Simulation summary

At the PET-OMat-S (machine-learned potential) level, Fe4Co4PtNi (Amm2) (at 15 GPa) shows an average volume per atom of 10 Å3/atom. According to HSE, La4As2SSe2 (C2/m) (+2% uniaxial strain along [010]) has a density of states within about 0.2 eV of the Fermi energy of 0.174 states/eV per atom. According to MACE-MPA-0 (machine-learned potential), Ca2IrAlO6 (C2/m) has a VRH shear modulus G of 55.29 GPa, an E_VRH of 149.1 GPa, a Poisson's ratio (Voigt–Reuss–Hill average) of 0.348, a polycrystalline longitudinal sound velocity of 6.353 km/s, a polycrystalline shear wave velocity of 3.066 km/s and a θD from the mean sound velocity of 459.1 K. According to HSE, Ti8MgPdZn2 (I4/mmm) has a computed bandgap of 0.0 eV. At the CHGNet 0.3.0 (machine-learned potential) level, Pb2CrWO6 (Fm-3m) (+1.6% uniaxial strain along [110], other dimensions held) shows a strain energy per atom of -2.534 meV atom⁻¹ and an applied uniaxial stress (σ > 0 for tension) of 0.748 GPa. At the HSE level, RhCu4Al5 (C2/m) shows a computed bandgap of 0.0 eV. According to HSE06+D3, C3H20N4Se10 (Fmm2) (remark: doubtful) has a harmonic mean of the directional hole effective masses of 2.852 m₀. According to HSE, Cd2Hg2STe3 (P3m1) (+1% biaxial strain in the (0001) plane) has a computed Eg^dir of 0.279 eV, a strain energy per atom of 1.488 meV atom⁻¹ and a ⟨σ∥⟩ (tension positive) of 0.737 GPa. At the r2SCANh level, Na2LiCoH6 (P-3m1) shows an average volume per atom of 10 Å3/atom. At the r²SCAN level, Y6ScInN8 (C2/m) shows an enthalpy of formation of -1.8 eV per atom. According to optB88-vdW, MnCo3 (R-3m) has a density of states within about 0.4 eV of the Fermi energy of 1.886 states/eV per atom, a spin polarization around the Fermi energy of -9.62 % and a maximum site-projected spin moment of 2.522 Bohr magnetons. Experiment gives Co0.75Mn0.25 (alloy, Fm-3m) an ordered moment of 0.6 μB (for Co, average moment). At the DD-RSH-CAM level, pentaboron nonahydride (I4mm) shows a computed bandgap of 8.6 eV. At the optB88-vdW level, TaMn4PtC2 (Immm) (remark: doubtful: it includes the strain energy of another functional's geometry) shows an enthalpy of formation of -0.2 eV per atom. At the PET-OMAD-S (machine-learned potential) level, GeSnSTe (P21/m) (remark: without LO-TO splitting) shows a highest Γ-point phonon frequency of 211 cm^-1. At the optPBE-vdW level, InAl2B2BiSb4 (Imm2) (remark: doubtful: it includes the strain energy of another functional's geometry) shows an enthalpy of formation of 0.2 eV per atom. According to r²SCAN, CdZnSSe (P2/m) has an enthalpy of formation of -0.6 eV per atom. According to optB88-vdW, Cd3PCl3 (Pm) (on the lattice of Cd3AsCl3) has a computed Eg^dir of 1.152 eV. At the GGA-PBEsol level, IrCo2Cu2Al5 (C2/m) shows a density of states within about 0.2 eV of the Fermi energy of 0.477 states/eV per atom. At the GGA-PBEsol level, La4GeZrO10 (Amm2) (on the lattice of La4HfZrO10) shows a median energy of optical transitions of 7.917 eV. According to r²SCAN, Ni4GaSn2Sb (I4/mmm) has a density of states within about 0.2 eV of the Fermi energy of 0.638 states/eV per atom. At the r²SCAN level, CoNiCu2 (P-6m2) shows a computed bandgap of 0.0 eV. At the GGA-PBEsol level, Na2CdSnSSe3 (Cm) shows a VRH shear modulus G of 4.75 GPa, an E_VRH of 13.51 GPa, a Poisson's ratio (Voigt–Reuss–Hill average) of 0.423, a polycrystalline longitudinal sound velocity of 3.021 km/s and a polycrystalline shear wave velocity of 1.106 km/s. At the r2SCAN+D3(BJ) level, Cu6GaSb (Pmm2) (at 15 GPa) shows a density of states within about 0.2 eV of the Fermi energy of 0.241 states/eV per atom. At the DFT-LDA level, uranium digermanide (Cmmm) (remark: doubtful: it includes the strain energy of another functional's geometry) shows an enthalpy of formation of -0.2 eV per atom. When it is measured, the formation enthalpy is -20.9 kcal/mol (298 K).